Computed values

r2SCAN predicts that HgScO2 (001) (C2/m, monoclinic) has a surface energy σ of 0.64 J/m².
r2SCAN predicts that the (0001) surface of TiNb4Se8 (P63/mmc) (slab: large) has an energy of hydrogen adsorption with the regularized-restored SCAN (r²SCAN) functional of -0.29 eV.
r2SCAN predicts that ScInSe3 (R3c, rhombohedral) has an E_f of -1.27 eV atom⁻¹.
the study of doping limits (r2SCAN+rVV10, against HSE06's band edges) gives Li6ZnGeSi2Te2Se8 (C2, monoclinic) a p-type doping limit above the VBM of 0.90 eV, an E_CBM − E_pin for n-type doping of 1.18 eV and a lower of the n-type and p-type doping limits of 0.90 eV.
r2SCAN+rVV10 gives AgSnF6 (P-1, triclinic) a cell volume per atom of 13.9 Å³ per atom. Measurements on it find a volume of 14.73 Å³/atom (diffraction).
r2SCAN predicts that the (01-14) surface of NaTh2S3 (P-3m1) has a surface energy σ of 0.65 J/m².
r2SCAN predicts that SrHg3Ti4O12 (Im-3, cubic) has an E_f of -2.44 eV atom⁻¹.
r2SCAN gives In17PaMo2TcO36 (P1, triclinic) a cell volume per atom of 12.4 Å³ per atom.
r2SCAN gives C(i) in Ni9Ge4B2 (I-42m, tetragonal) an E_b of one added C atom of -2.39 eV, a lattice volume expansion due to a single carbon interstitial of 9.4 Å³ and a net cell magnetic moment change ΔM for one added C atom of 0.00 μ_B.
r2SCAN+rVV10 predicts that GdIn13TeSe20 (P1, triclinic) (remark: the magnetic order is undecided) has a largest atom-resolved magnetic moment of 6.98 μ_B, a magnetization of 0.09 T and a min(E_non-FM) − E_FM of 0.0 meV per magnetic atom.
HSE06 predicts that BaAl2ZrO6 (C2/c, monoclinic) has a calculated electronic band gap of 6.38 eV.
r2SCAN+rVV10 predicts that Y3Si4 (Cmcm, orthorhombic) has a density ρ of 4.41 g/cc, an energy relative to competing phases of 42 meV atom⁻¹, a cohesive energy per atom of 5.40 eV atom⁻¹ and a density of states at the Fermi energy of 0.30 per eV per atom.
r2SCAN predicts that ReCoOs2 (Cmcm, orthorhombic) has a magnetization M of 0.00 μB/atom.
a learned potential, on a structure that the potential relaxed and DFT didn't predicts that Fe3AsO6 (R-3, rhombohedral) has a mean atomic volume of the structure optimised with a machine-learned potential and not with DFT of 11.63 Å³ per atom, a MLIP formation energy (MLIP-relaxed structure, no DFT relaxation) of -1.637 eV atom⁻¹ and a ML-potential decomposition energy (negative if stable, structure relaxed by the potential and not by DFT) of 24 meV atom⁻¹.
HSE06 gives RbGaSe2 (I4/mcm, tetragonal) a cell volume per atom of 29.0 Å³ per atom.
r2SCAN+rVV10 gives Al2S3 (R-3c) an E_f of -1.24 eV atom⁻¹. Experiment gives Al2S3 (P61) a formation enthalpy of -724 kJ/mol (single crystal, 298 K).